EuC2O2N2 (R3c): calculated and measured properties

### Volume
| source | value | notes |
|---|---|---|
| r²SCAN | 11.93 Å³/atom | calculated |
| measured | 12.14 Å³/atom | 293 K, diffraction |